DFT results

Formula; Symmetry; Theory; Volume [Å³/atom]; experiment
RbYTe2; P-3m1; r2SCAN+rVV10; 37; -
PaO₂Cl; P6₃/mmc, hexagonal; r2SCAN+rVV10; 17; -
CsGaGeTe₄; C2, monoclinic; r2SCAN+rVV10; 38; -
Sr3BeSiP4; C2; r2SCAN; 23; -
Li10Fe2N7; P1; r2SCAN; 10; -
magnesium fluoride; R3̄, rhombohedral; r2SCAN+U; 18; MgF2 (P42/mnm): volume 10.88 Å³/atom (diffraction)
Na₃Nb₄O₈; P6̄m2, hexagonal; r2SCAN; 12; -
EuB₂O₃F₂; P31m, trigonal; r2SCAN+rVV10; 10; -
orthorhombic CaVO₃; Pnma, orthorhombic; r2SCAN+U+rVV10; 11; -
arsenic triselenide; C2/m, monoclinic; r2SCAN+rVV10; 24; volume 23.13 Å³/atom (diffraction)
ZnS2O7; P-1; PBE; 14; -
LiCuAl₂; Cmcm, orthorhombic; PBE; 16; -
YNiRuSi₂; I4̄m2, tetragonal; r2SCAN; 16; -
TiTa2WIr4; P4/mmm; PBE; 16; -
HfIBr₂; Amm2, orthorhombic; HSEsol; 36; -
Sr₄Sn₃VO₁₂; P2₁/c, monoclinic; r2SCAN+U; 13; -
KMn₃CuP₃; P4/nmm, tetragonal; r2SCAN; 19; -
CaNi₂Ge; R3̄m, rhombohedral; r2SCAN; 15; -
CsAlTi₂O₆; P1̄, triclinic; r2SCAN+rVV10; 14; -
K₃Zr₂Cl₉; P6₃/m, hexagonal; HSEsol; 29; -
KFe₄Nb₃O₁₂; P1, triclinic; r2SCAN+U; 13; -
half-Heusler LiMgSb; F4̄3m, cubic; HSE06; 24; -
Cu7O8; P-1; r2SCAN+rVV10; 11; -
ScNbB3; Cmcm; r2SCAN; 11; -
luzonite (Cu₃AsS₄); -; HSEsol; 18; Cu3AsS4 (Pmn21): volume 18.27 Å³/atom (diffraction)
Cs₄BiSbCl₁₂; R3̄m, rhombohedral; r2SCAN+rVV10; 32; -
Ca₂H(BH₄)₃; Pm, monoclinic; r2SCAN; 10; -
InMo4S8; F-43m; r2SCAN; 19; -
NbSeSCl₂; P1̄, triclinic; vdW-DF3-opt2; 23; -
Ti₂Ge₃O₁₀; P1, triclinic; r2SCAN; 10; -
CsPF6; R-3; r2SCAN; 16; -
BaMnCl₆; R3̄, rhombohedral; PBE; 27; -